* RhLi2O2F in P-3m1: PET-OMat-S (machine-learned potential) K0 98 GPa
* Ga3Co4Ge in P4/mmm, uniaxial strain ∥ [110]: -0.5%: PET-OMat-S (machine-learned potential) (remark: without LO-TO splitting) highest optical phonon frequency at Γ 233 cm^-1
* V4Mo in R-3m, at 8 GPa: TM atomic volume 13 A^3/atom
* AlAu in P2_13: rSCAN electronic DOS in a window of about ±0.2 eV centered on the Fermi energy 0.172 states/eV per atom
* SnZnF6 in Fm-3m: PBEsol+D3(BJ)-ATM Poisson's ratio from the Hill-averaged bulk and shear moduli 0.335, polycrystalline longitudinal elastic wave velocity vl 5.824 km/s, isotropic aggregate VS 2.898 km/s, θD from the mean sound velocity 386.7 K
* ZnRh2Nb in I4/mmm: DFT (r2SCAN) phonon-induced electrical resistivity parallel to the basal plane at 300 K 32.80 μΩ-cm, phonon-limited electrical resistivity ρc at 300 K 6.731 μΩ-cm, electron-phonon coupling constant λ 0.266, mean free path le of conduction electrons at 300 K 10.86 nm
* GaScN2 in Cm: hybrid DFT (HSE06) atomic volume 12 A^3/atom
* BiZnSrH in P3m1: DFT (PBEsol) theoretical band gap 0.5 eV
* InCuAu2 in I4/mmm: DFT (PBEsol) formation energy per atom -0.1 eV per atom
* InSe in I4/mcm: hybrid DFT (HSE06) theoretical band gap 0.4 eV; vs experiment: InSe (phase not stated): band gap 1.26 eV
* Ni2Rh3Ti2HfB in Amm2: DFT (PBEsol) atomic volume 13 A^3/atom
* In3CuSb2Te2 in P-4m2: DFT (PBEsol) softest optical mode frequency at q = 0 (negative if unstable) 33.08 cm^-1
* AlSb in P4_2/mnm, uniaxial strain ∥ [110]: -1%: DFT-LDA theoretical Eg^dir 0.832 eV; vs experiment: unstrained AlSb (F-43m): smallest direct gap 2.39 eV (extrapolated to 0 K)
* AgCuGa2O4 in P-6m2, at 4.5 GPa: DFT (PBEsol) atomic volume 11 A^3/atom
* SnSc2MgN4 in I-42m: DFT (PBEsol) softest optical mode frequency at q = 0 (negative if unstable) 184.8 cm^-1, mean clamped-ion dielectric constant 6.216, static refractive index n(0) averaged over directions 2.493, birefringence Δn (ne − no) 0.010
* KHBrI in Pm: DFT-LDA harmonic mean of the directional hole effective masses 0.553 m_e
* KIrTe2 in P-3m1: TM formation energy per atom -0.6 eV per atom
* Cd4SSe2Te in P-4m2: DFT (PBEsol) atomic volume 29 A^3/atom
* FeC2N2S2 in C2/m: DFT-LDA (remark: not the ground state) net spin moment 0.6 Bohr magnetons per atom
* In5PSb4 in Imm2: DFT (r2SCAN) softest optical mode frequency at q = 0 (negative if unstable) 37.68 cm^-1, direction-averaged lattice contribution to the thermal conductivity at 300 K 9.732 W/mK, mean phonon thermal conductivity κph at 300 K, excluding phonon-isotope scattering 9.765 W/mK
* SnCa2Se2S2 in Pbam: DFT-LDA θD from the mean sound velocity 317.4 K
* stannite Cu2CdSiTe4 in I-42m, +2% biaxial strain in the (110) plane: GW (G0W0@HSE06) theoretical Eg^dir 1.077 eV
* Sc4Ba4As3P in I4mm: HISS atomic volume 33 A^3/atom
* AlTl2La3 in C2/m: DFT (r2SCAN) density ρ 7.773 g/cm^3, mean distance to the closest neighbouring atom 3.381 angstrom, avg. distance from Al to its 8 NNs 3.386 angstrom
* HgMgSe2 in R-3m: DFT (r2SCAN) density ρ 5.645 g/cm^3, mean distance to the closest neighbouring atom 2.516 angstrom, lattice parameter a 4.160 angstrom, lattice parameter c 22.55 angstrom, mean distance between the selenium site and the 4 closest atoms 2.664 angstrom
* SnSi6C in Pm, -0.75% biaxial strain parallel to (100): hybrid DFT (HSE06) theoretical band gap 0.0 eV
* La3O4I in P4/mmm: DFT-LDA theoretical Eg^dir 2.680 eV
* Mg2HgZnS4 in P3m1: hybrid DFT (HSE06) atomic volume 23 A^3/atom
* Li5PS in P4/mmm: rMGGAC (remark: doubtful: the run may have ended in a false, metastable or unconverged electronic or spin state) theoretical band gap 2.4 eV
* BaSb2O6 in P4/mmm, -1% biaxial strain parallel to (001): PET-OMAD-S (machine-learned potential) atomic volume 14 A^3/atom; vs experiment: unstrained BaSb2O6 (P-31m): volume 15.59 Å³/atom (294 K, diffraction)
* 1T-PdSe2: r2SCAN+SOC electronic DOS in a window of about ±0.4 eV centered on the Fermi energy 0.364 states/eV per atom
* Ga2MgTeSe3 in P1: MS1 conduction-band effective mass 0.21 m_e